WAlN2 (P3m1, #156) (biaxially strained by -1.5% in the (0001) plane) was studied in PBEsol, where its density of states within about 0.2 eV of the Fermi level equals 0.658 states/eV per atom and its mean Fermi velocity equals 2.447 10⁵ m/s.
Sr2ScTaO6 (Amm2, #38) was studied in PBE (remark: doubtful), where its hole mass (harmonic mean over directions) equals 1.512 m_e.
Within PBE, cubic perovskite SrNbO3 (remark: without LO-TO splitting) is found to have a top optical phonon of 581 cm-1.
In the lab, unstrained RhSn (P213) shows a volume of 16.92 Å³/atom (diffraction). RhSn (P213) (+1% uniaxial strain along [110]) was studied in LDA, where its volume equals 16.6 Å³/atom.
Within LDA, RuNbC2 (P-6m2, #187) (pressurized to 6 GPa) is found to have a calculated band gap of 0.00 eV.
VPbS2 (P63/mmc) (-3% biaxial strain in the (11-20) plane) was studied in PBEsol, where its energy relative to the unstrained cell equals 23.40 meV/atom and its mean in-plane stress, positive in tension equals -6.439 GPa.
V2W3 (C2/m) (+3.6% uniaxial strain along [001]) was studied in PBEsol, where its density of states within about 0.2 eV of the Fermi level equals 0.583 states/eV per atom and its uniaxial stress, positive in tension equals 8.269 GPa.
Within PBE, CdZn5O6 (P3m1, #156) (biaxially strained by +0.5% in the (0001) plane) is found to have a strain normal to the (0001) plane of -0.446 %.
Ti3C2Si (P63/mmc, #194) was studied in PBE, where its energy of formation equals -0.87 eV/atom.
In2Ga5As7 (P1, #1) was studied in PET-MAD-S 1.6 (machine-learned potential), where its elastic Debye temperature equals 293.9 K.
scheelite HfGeO4 (biaxially strained by -3% in the (001) plane) was studied in PBEsol, where its strain normal to the (001) plane equals 2.698 %.
Within rev-vdW-DF2, CuFeOTe (P4/nmm) (+2.4% biaxial strain in the (001) plane, other dimensions held) is found to have a net moment of 0.94 μB/atom.
Within MACE-MPA-0 (machine-learned potential), PbZnSeTe (R3m, #160) is found to have an elastic constant C11 of 50.42 GPa, an elastic constant C12 of 21.44 GPa, an elastic constant C13 of 12.80 GPa, an elastic constant C33 of 30.96 GPa and an elastic constant C44 of -0.03 GPa.
CuGaS2 (R-3m, #166) was studied in revTPSS (remark: doubtful: it includes the strain energy of another functional's geometry), where its energy of formation equals -0.33 eV/atom.
MgGeSb2 (Pna21) was studied in PBE0@PBE, where its calculated band gap equals 1.57 eV.
Within PBEsol, CdMgTe2 (P3m1, #156) (biaxially strained by +1.6% in the (0001) plane) (remark: doubtful) is found to have a mean electronic relative permittivity of 6.990 and a long-wavelength refractive index (mean over directions) of 2.644.
Measurements on unstrained Ca2Si (Pnma) find a band gap of 0.9 eV (298 K, from conductivity slope or optical absorption edge, not stated which). orthorhombic Ca2Si (-3% strain along the [010] axis, no transverse cell relaxation) was studied in HSE06@PBE, where its calculated band gap equals 0.81 eV.
HfTiSi2O8 (Pmmm, #47) (-4.5% equibiaxial strain in (010), other strain components zero) was studied in PET-OMAD-S+D3(BJ) (machine-learned potential), where its energy relative to the unstrained cell equals 97.20 meV/atom and its mean in-plane stress, positive in tension equals -40.07 GPa.
Ga5Al2PAs6 (R3m, #160) was studied in PBEsol, where its calculated band gap equals 0.79 eV.
A sheet of ZrCl (+1.6% biaxial strain in its plane) was studied in PET-OMAD-S (machine-learned potential), where its lowest optical phonon at the zone centre (negative if imaginary) equals 86.51 cm⁻¹.
CSi2N4 (P21/m, #11) (+1% [010] uniaxial strain) was studied in PBEsol (remark: without LO-TO splitting), where its top optical phonon equals 1197 cm-1.
Within PBEsol, CsLu2CAs (P4mm) is found to have a lowest optical phonon at the zone centre (negative if imaginary) of 44.14 cm⁻¹.
A sheet of SnGeSe2 (+3.2% uniaxial strain in its plane, at right angles to a shortest lattice vector) was studied in PBE (remark: without LO-TO splitting), where its top optical phonon equals 217 cm-1.
Ba2HgAl2O6 (R-3m) was studied in PBE+D3, where its energy of formation equals -2.19 eV/atom.